compound & symmetry & system & method & remark & result & lab value \\
\hline
Ag2Al & Cmcm & - & HSE06 hybrid DFT & - & density of states within about 0.2 eV of the Fermi level 0.243 states/eV per atom; shear modulus (Hill average) 18.51 GPa; Young's modulus (Hill average) 52.04 GPa; Poisson's ratio (Hill average) 0.405; longitudinal speed of sound in a polycrystal 3.807 km/s; transverse speed of sound in a polycrystal 1.519 km/s & - \\
monoclinic BaBiO₃ & C2/m & (001) biaxial strain, ε∥ = +3%, ε⊥ = 0 & DFT (PBEsol) & - & theoretical band gap 0.0 eV & - \\
Sr4Au6AlGa & Fmm2 & - & HSE06 hybrid DFT & - & density of states within about 0.4 eV of the Fermi level 0.462 states/eV per atom & - \\
C26H18Se2 & P-1 & at 2 GPa & HSE06+D3 & - & volume 9 Å³/atom & C26H18Se2 (P-1) at ambient pressure: volume = 11.06 Å³/atom (292 K, diffraction) \\
AlBiSeTe₃Zn & P1 & - & r2SCAN meta-GGA & doubtful: it includes the strain energy of another functional's geometry & formation energy -0.4 eV/atom & - \\
PTi & Fm3̄m & - & MACE-MPA-0 (machine-learned potential) & - & bulk modulus 114 GPa & - \\
TiCo4Cu & F-43m & - & DFT (PBEsol) & - & magnetic moment 0.6 μB/atom & - \\
As₃Fe₄PSe₄ & P1̄ & ordered, space group P1̄, 50% unlike pairs & MACE-MPA-0 (machine-learned potential) & - & shear modulus (Hill average) 99.10 GPa; Young's modulus (Hill average) 237.0 GPa; highest zone-centre vibration of the computed cell 293.6 cm⁻¹; energy relative to the P1 order with 50% unlike pairs -0.655 meV/atom; Poisson's ratio (Hill average) 0.196; longitudinal speed of sound in a polycrystal 6.062 km/s & - \\